rock salt LuBi(001) surface [No. 225], 12.5 Å slab | LDA (remark: doubtful: it includes the strain energy of another functional's geometry) | surface energy σ: 0.7 J/m2
2-MnP4 [P-1] | MACE-MPA-0 (machine-learned potential) | atomic volume: 14 Å³ per atom; vs experiment: volume = 14.61 Å³/atom (diffraction)
ordered NaAgS0.5Te0.5 [No. 99] | PBEsol | highest Γ-point phonon frequency of the simulation cell: 200.1 cm^-1
ordered Zn0.5Cd0.5In2O4 [No. 119], point defect Sn_In, on 1 of 8 sublattice sites | PBEsol (remark: doubtful) | substitution energy E_sub: 0.1 eV
ordered Zr0.5Ti0.5N(010) surface [No. 59], 6.6 Å slab | PBEsol | calculated energy band gap: 0.0 eV
BiPO4(001) surface [No. 63], 14.4 Å slab | SCAN (remark: doubtful: it includes the strain energy of another functional's geometry) | surface energy σ: 0.4 J/m2
CaCd2Sb2 [No. 12] | AM05 | atomic volume: 28 Å³ per atom; vs experiment: CaCd2Sb2 (P-3m1): volume = 28.44 Å³/atom (diffraction)
FeCoB(010) surface [No. 46], 7.5 Å slab | PBEsol | WF: 4.0 eV